BaAg2HfTe4 in Cmm2, no. 35 (4 GPa) was studied in GLLB-SC, where its conduction-band effective mass equals 0.32 m0.
Bi3SbSe3Te3 in Cm, no. 8 ((001) biaxial strain, ε = +2%) was studied in GGA-PBEsol, where its strain energy per atom equals 3.719 meV/atom and its half-trace of the in-plane stress tensor (compression negative) equals 0.993 GPa.
ordered TiNb0.5Ta0.5Si2 in Pmmm, no. 47 was studied in PET-OMat-S (machine-learned potential), where its volume equals 15.4 Å³/atom.
MoSi3C4 in P3m1, no. 156 (strained +6.75% in shear between [11-20] and [1-100]) was studied in TPSS, where its DOS within ~0.2 eV of E_F equals 0.295 states/eV per atom.
Within SCAN, manganese monoselenide in I-4m2, no. 119 (using the MnS cell parameters) is found to have a net magnetization of 0.00 Bohr magnetons per atom.
orthorhombic germanium(II) sulfide was studied in LDA, where its volume equals 18.9 Å³/atom. Experiment gives it a volume of 20.48 Å³/atom (diffraction).
Within GGA-PBEsol, defect chalcopyrite CdGa2Se4 in I-4 (+1% biaxial strain in the (110) plane) is found to have a hole effective mass (harmonic mean over directions) of 0.279 m0, a strain energy per atom of 0.970 meV/atom and a half-trace of the in-plane stress tensor (compression negative) of 0.738 GPa.
Within PBE+D3(BJ), SbB7N8 in Cm, no. 8 (+0.75% strain applied along the [010] axis) is found to have a maximum first-shell bond length around boron of 1.480 Å.